Within DD-r2SCANH, SnSiO4 in I-4 is found to have a computed bandgap of 7.75 eV. Pb3STe2 in C2/m was studied in PET-OMat-S (machine-learned potential), where its cell volume per atom equals 32.4 Å³/atom. BaZn2AlGe in Imm2 was studied in DFT (PBEsol), where its bulk modulus K equals 59 GPa. SrTa2O6 in P4/mmm was studied in DFT (PBEsol), where its ε(0) equals 79.3. In experiments on SrTa2O6 (phase not stated), the static permittivity is 110. CdMg3SeTe3 in Amm2 was studied in r2SCAN+SOC, where its cell volume per atom equals 32.3 Å³/atom. Within r2SCAN meta-GGA, YGaTe2 in Amm2 (remark: without LO-TO splitting) is found to have an ω_max(Γ) of 199 cm⁻¹. silver indium sulfide in P3m1 was studied in OFR2, where its cell volume per atom equals 24.4 Å³/atom. As measured, AgInS2 (R-3m) has a volume of 19.76 Å³/atom (diffraction). CuC2N2Se2 in P-1 was studied in r2SCAN+D3(BJ), where its maximum spin magnetic moment on a single atom equals 0.495 μB.